[GGA-PBEsol] TaW₂MoAs₄ (Amm2): volume = 16 Å³ per atom
[SG4] Sc₂CuGa (P4/mmm): volume = 18 Å³ per atom
[AM05] MgPb₃O₄ (P-43m): volume = 19 Å³ per atom
[DFT-LDA] As₂SSe₂ (R-3m): volume = 21 Å³ per atom
[rigid-ion Morse (force field)] CaIrO3-type magnesium metasilicate, -1% uniaxial strain along [010]: volume = 9 Å³ per atom [experiment: unstrained MgSiO3 (Pbca): volume = 10.39 Å³/atom (diffraction)]
[HISS+SOC] Sc₄PdAg (Cmmm): volume = 22 Å³ per atom
[GGA-PBEsol] BeHgS₂ (Cm), +1.5% biaxial strain in the (001) plane: volume = 19 Å³ per atom
[SOGGA] CaAu₂Al (P6₃/mmc): volume = 20 Å³ per atom
[rVV10] MoBr₆ (R-3), at 2 GPa: volume = 27 Å³ per atom
[PET-OMAD-S (machine-learned potential)] stannite copper zinc silicon sulfide (I-42m): volume = 18 Å³ per atom [experiment: Cu2ZnSiS4 (Pmn21): volume = 18.26 Å³/atom (296 K, diffraction)]
[HSEsol] MnFeZn₄ (P4/mmm) (remark: doubtful): volume = 14 Å³ per atom
[SOGGA11] Sr₂Tl₃GaP₄ (Cm): volume = 27 Å³ per atom